Simulation summary

## Cr3FeSi4 (R3)
LAK results
remark: doubtful
highest spin magnetic moment among all atomic sites: 1.648 μ_B

## In2BiSbS4 (C2/m)
GGA-PBEsol results
formation energy: -0.33 eV atom⁻¹

## MgZn3S4 (P3m1), +0.75% biaxial strain in the (0001) plane
PET-OMat-S (machine-learned potential) results
minimum optical phonon frequency ω_min at the Γ point (imaginary modes negative): 54.14 cm-1

## VPt3S8 (P2/m)
LDA results
average DOS within approximately ±0.4 eV of the Fermi level: 0.366 states/eV per atom
spin polarisation of the electronic states near the Fermi level: 56.50 %
highest spin magnetic moment among all atomic sites: 1.115 μ_B

## PbZn3Se2Te2 (Cm), +2.4% biaxial strain in the (010) plane, other dimensions held
GGA-PBEsol results
calculated direct gap Eg,dir: 1.079 eV

## Rb2PdC2 (P-3m1), -1.5% biaxial strain in the (0001) plane
GGA-PBE results
a: 5.374 angstrom
unit cell dimension c: 5.304 angstrom
theoretical density: 3.773 g/cc
⟨dNN⟩: 2.172 angstrom
smallest first-neighbour distance of carbon: 1.273 angstrom
maximum first-shell bond length around carbon: 1.273 angstrom
experiment: unstrained Rb2PdC2 (P-3m1): a = 5.36 Å (295 K, synchrotron powder diffraction)

## monoclinic HfO2 (P2_1/c), -1% uniaxial strain along [001]
optB88-vdW results
reciprocal of the direction-averaged inverse hole effective mass: 2.299 m_0

## α-cristobalite SiO2 (P4_12_12)
GGA-PBEsol results
remark: doubtful: it includes the strain energy of another functional's geometry
relative energy vs. the P63/mmc polymorph: -39.55 meV per atom

## ordered chalcopyrite ZnSnP2
HSE06@PBE results
calculated energy band gap: 1.66 eV
experiment: band gap 1.45 eV (chalcopyrite, 300 K, direct, undoped)

## TaW2N3 (R32)
PET-OMat-S (machine-learned potential) results
formation energy: -0.57 eV atom⁻¹

## Ca4V2O9 (P6_3/m)
r²SCAN results
highest spin magnetic moment among all atomic sites: 0.000 μ_B

## GeSi9 (R3m)
PET-OMAD-S (machine-learned potential) results
C44: 44.42 GPa
Poisson's ratio νH in the Hill approximation: 0.257
calculated Vickers hardness (empirical relation): 7.478 GPa
polycrystalline longitudinal sound velocity: 7.540 km s⁻¹
aggregate shear-wave velocity VS: 4.310 km s⁻¹
θD^el: 522.9 K

## O3-NaCoO2 (R-3m), at 15 GPa
GGA-PBE results
remark: doubtful
mean high-frequency relative permittivity: 7.466
isotropically averaged refractive index n(λ → ∞): 2.732

## SnSi4C5 (R3m)
PET-MAD-S 1.6 (machine-learned potential) results
C44: 123.9 GPa

## ilmenite CdSnO3, +3% biaxial strain in the (10-10) plane
MACE-MPA-0+D3(BJ) (machine-learned potential) results
atomic volume: 13.7 Å³ per atom

## In6P4SbAs (Pm)
PET-MAD-S 1.6+D3(BJ) (machine-learned potential) results
formation energy: -0.31 eV atom⁻¹

## Si8Ge3C3Sn2 (P3m1), +2% uniaxial strain along [0001], other dimensions held
r²SCAN results
average DOS within approximately ±0.4 eV of the Fermi level: 0.180 states/eV per atom
total energy per atom referenced to zero strain: 5.371 meV per atom
longitudinal stress in uniaxial tension (+) or compression (−): 4.465 GPa

## HfZrO4 (P-4m2), +1.2% uniaxial strain along [001]
HSE06@PBE results
calculated energy band gap: 6.35 eV

## As2O2Te (R3m)
rev-vdW-DF2 results
remark: doubtful: the gap is so narrow that the bands may be inverted
reciprocal of the direction-averaged inverse hole effective mass: 0.160 m_0

## FeNi2Se4 (Fd-3m)
GGA-PBEsol results
calculated energy band gap: 0.00 eV
experiment: FeNi2Se4 (C2/m): band gap 0 eV (metallic, no gap)

## MgAg2GeTe4 (I-4), -1.6% biaxial strain in the (001) plane
PET-MAD-S 1.6 (machine-learned potential) results
total energy per atom referenced to zero strain: 1.952 meV per atom
mean in-plane stress σ∥ (positive = tensile): -0.621 GPa

## BaSrNb2O6 (P4/mmm), -2.25% biaxial strain in the (001) plane
GGA-PBEsol results
atomic volume: 12.9 Å³ per atom

## TiSnS4, 2D sheet, -3% biaxial strain in its plane
MACE-MPA-0 (machine-learned potential) results
remark: without LO-TO splitting
highest-frequency Γ mode without LO–TO splitting: 316 cm-1

## K2AgInCl6 (Fm-3m)
HSE06@PBE results
calculated direct gap Eg,dir: 2.226 eV

## MnFeTi2O6 (R3)
GGA-PBEsol results
remark: not the ground state
a: 5.094 angstrom
unit cell dimension c: 13.78 angstrom
theoretical density: 4.866 g/cc
⟨dNN⟩: 1.915 angstrom

## K2TeBrF6 (Fm-3m), at 3 GPa
GGA-PBEsol results
average DOS within approximately ±0.2 eV of the Fermi level: 0.329 states/eV per atom

## Li2CrSe2 (P-4m2)
SevenNet-0 (machine-learned potential) results
formation energy: -0.82 eV atom⁻¹

## MoReS4, 2D sheet, -0.75% biaxial strain in its plane
MACE-MPA-0 (machine-learned potential) results
total energy per atom referenced to zero strain: 2.168 meV per atom
average in-plane stress σ2D (+ tensile, − compressive): -1.555 N/m

## AuZn2Sn2 (Ccc2)
PBEsol+D3(BJ) results
remark: doubtful: it includes the strain energy of another functional's geometry
formation energy: 0.04 eV atom⁻¹

## W (Im-3m)
r²SCAN results
atomic volume: 15.7 Å³ per atom
experiment: volume 15.85 Å³/atom (diffraction)

## arsenopyrite (FeAsS), -2.25% biaxial strain in the (001) plane
GGA-PBEsol results
a: 5.528 angstrom
unit-cell edge length b: 5.461 angstrom
unit cell dimension c: 5.701 angstrom
theoretical density: 6.751 g/cc
⟨dNN⟩: 2.185 angstrom
smallest first-neighbour distance of arsenic: 2.295 angstrom
experiment: FeAsS (P21/c): a = 5.761, b = 5.684, c = 5.767 Å (single crystal, 298 K, single-crystal X-ray diffraction, on the paper's own axes); unstrained FeAsS (arsenopyrite, P21/c): density 6 g/cm³ (specific gravity)

## rocksalt InSb (Fm-3m)
r²SCAN results
remark: doubtful: the k-mesh, or the interpolation on it, may be too coarse
average DOS within approximately ±0.2 eV of the Fermi level: 0.611 states/eV per atom
mean Fermi velocity ⟨vF⟩: 9.806 10⁵ m/s